Benchmark for diamond (C)

Poisson's ratio
- calculated, PBE0: 0.072
- calculated, vdW-DF3-opt2: 0.076
- calculated, RPBE: 0.069
- calculated, r2SCAN+D3: 0.067
- calculated, SCAN: 0.072
- calculated, r2SCAN: 0.068
- calculated, HSE06+D3: 0.072
- calculated, BEEF-vdW: 0.067
- calculated, HSE06: 0.072
- calculated, MS2: 0.074
- calculated, LDA: 0.082
- calculated, PBE: 0.073
- calculated, r2SCAN+rVV10: 0.069
- calculated, PBEsol: 0.079
- measured: 0.07 (diamond, indenter)
- measured: 0.068 (diamond, treated as isotropic solid)
- measured: 0.069 (diamond, CVD diamond)
- measured: 0.0691 (single crystal)

Shear modulus
- calculated, r2SCAN: 548 GPa
- calculated, MS2: 554 GPa
- calculated, MEAM (force field): 291.4 GPa
- calculated, SevenNet-0 (machine-learned potential): 274.3 GPa
- calculated, SevenNet-l3i5 (machine-learned potential): 380.2 GPa
- calculated, LDA: 545 GPa
- calculated, rSCAN: 552.6 GPa
- calculated, rVV10: 511.2 GPa
- calculated, vdW-DF-cx: 519 GPa
- calculated, B3LYP: 546 GPa
- calculated, PBEsol: 527 GPa
- calculated, PBE0: 564 GPa
- calculated, HSE06: 563 GPa
- calculated, PBE: 518.7 GPa
- measured: 535.7 GPa (295 K, Voigt-Reuss-Hill average of measured elastic constants)

Cohesive energy
- calculated, r2SCAN+rVV10: 7.64 eV/atom
- calculated, AFQMC: 7.518 eV/atom
- calculated, r2SCAN: 7.5 eV/atom
- measured: 710 kJ/mol, or 7.36 eV per atom (diamond, approximate value)